Calculated properties

crystal & space group & system & functional & remark & result & measured \\
\hline
AuO2 & Fmmm & under biaxial strain of +3% in the (001) plane & r2SCAN+rVV10 & - & electronic density of states near the Fermi level (within about 0.2 eV) 0.834 states/eV per atom; average electron speed at the Fermi level 2.484 10⁵ m/s; total energy per atom referenced to zero strain 16.40 meV per atom; mean in-plane stress (negative in compression) 5.487 GPa & - \\
ordered Si0.5Ge0.5 & P3m1 & uniaxial strain ∥ [0001]: -0.75% & PET-OMat-S (machine-learned potential) & - & total energy per atom referenced to zero strain 0.604 meV per atom; uniaxial stress σ (positive in tension) -1.194 GPa & - \\
In2Ga2AlSb5 & Imm2 & - & DFT (PBE) & doubtful & ΘD (elastic) 222.1 K & - \\
AlB2N3 & Fmm2 & at 0.5 GPa & rev-vdW-DF2 & - & longest B–neighbour distance in the first coordination sphere 1.515 Å; relative volume change -1.750 % & - \\
ordered Hg0.25Zn0.75Te & P3m1 & - & PBE+D3 & - & effective mass of electrons 0.05 m₀ & - \\
WMoS2Se2 & P-6m2 & uniaxial strain ∥ [1-100]: +1% & DFT (PBE) & - & hole eff. mass (directional harmonic avg.) 0.737 m₀ & - \\
Cu2ZnGeTe4 & I-42m & uniaxial strain ∥ [001]: +3% & DFT (PBEsol) & - & volume 26.8 A^3/atom & - \\
Na3BrI2 & P-3m1 & - & DFT (PBE) & - & hole eff. mass (directional harmonic avg.) 0.894 m₀ & - \\
AlGaO3 & R3c & +1% strain along [0001], no Poisson relaxation & DFT (LDA) & - & hole eff. mass (directional harmonic avg.) 1.435 m₀; total energy per atom referenced to zero strain 0.985 meV per atom; uniaxial stress σ (positive in tension) 4.080 GPa & - \\
Ni3Al5 & P4/mmm & - & PET-MAD-S 1.6 (machine-learned potential) & - & volume 12.8 A^3/atom & - \\
Ba2ZrPbO6 & P4/mmm & - & DFT (PBEsol) & - & calculated minimum direct band gap 0.785 eV & - \\
GaAlNP & Pmm2 & - & SevenNet-0 (machine-learned potential) & - & formation enthalpy -0.45 eV/atom & - \\
ScNbO4 & P-4m2 & - & DFT (PBE) & - & formation enthalpy -2.96 eV/atom & - \\
PtNiGe2 & Pmc21 & - & PET-OMat-S (machine-learned potential) & - & volume 15.2 A^3/atom & - \\
chalcopyrite AgGaTe2 & - & - & DFT (PBEsol) & - & volume 29.8 A^3/atom & volume = 29.51 Å³/atom (diffraction) \\
ordered Zr0.5Ti0.5N & P4/mmm & at 6 GPa & DFT (r2SCAN) & without LO-TO splitting & maximum zone-center phonon frequency (no LO-TO splitting) 587 cm⁻¹ & - \\
SnGeS4 & P3m1 & - & r2SCAN+D3(BJ) & - & volume 21.3 A^3/atom & - \\
MgTi2CrO6 & P1 & - & PBE+U & - & volume 10.8 A^3/atom & - \\
NbMoCo6 & P-6m2 & -1.5% uniaxial strain along [0001] & DFT (PBE) & - & mean transverse normal strain 0.373 % & - \\
NbRuAgAl & F-43m & - & DFT (PBEsol) & - & electronic density of states near the Fermi level (within about 0.2 eV) 1.018 states/eV per atom; average electron speed at the Fermi level 2.455 10⁵ m/s & - \\
TiTa4NbC6 & P3m1 & uniaxial strain ∥ [0001]: +0.8% & PET-OMat-S (machine-learned potential) & - & total energy per atom referenced to zero strain 0.843 meV per atom; uniaxial stress σ (positive in tension) 2.982 GPa & - \\
MgZnO2 & P-4m2 & -3% biaxial strain in the (001) plane & rigid-ion Morse (force field) & - & total energy per atom referenced to zero strain 5.571 meV per atom; mean in-plane stress (negative in compression) -2.689 GPa & - \\
In2AlGaN4 & Cm & - & MS2 & doubtful: the cell isn't fully relaxed & calculated band-gap energy 0.87 eV & - \\
FeRhNi2 & F-43m & - & DFT (PBEsol) & - & formation enthalpy 0.08 eV/atom & - \\